At the DFT (r2SCAN) level, Sc2Pt [Pnma] shows an average volume per atom of 20.3 Å³ per atom. Measurements on it find a volume of 20.24 Å³/atom (diffraction).